corundum-type V$_{2}$O$_{3}$ by r2SCAN meta-GGA -> volume per atom 10 A^3/atom [lab value: volume 9.86 Å³/atom (diffraction)]
Co$_{2}$Ni$_{2}$Zn (space group I4/mmm, tetragonal) by DFT (PBEsol) -> calculated energy band gap 0.0 eV
LiZnP (space group F-43m) by DFT (PBE) -> ρ 3.61 g/cm^3, cohesive energy 2.64 eV per atom
Cs$_{3}$NaAu$_{4}$ (space group P4/mmm, tetragonal) by r2SCAN meta-GGA -> volume per atom 34 A^3/atom
ZrSeS2 (space group P21/m) by HSE06 hybrid DFT -> calculated energy band gap 1.3 eV
Cu$_{4}$Mn$_{3}$O$_{8}$ (space group P2/m, monoclinic) by r2SCAN meta-GGA -> ρ 4.96 g/cm^3, signed distance to the hull of all other phases (positive above) 21 meV per atom, cohesive energy 4.60 eV per atom
HfN$_{2}$ (space group P6$_{3}$/mmc, hexagonal) by HSE06 hybrid DFT -> calculated minimum direct band gap 2.25 eV
Sc$_{2}$TiC$_{3}$ (space group P6$_{3}$/mmc, hexagonal), NSP calculation by r2SCAN meta-GGA -> ρ 4.00 g/cm^3, cohesive energy 6.63 eV per atom, total density of states (TDOS) at E$_{F}$ 0.07 per eV per atom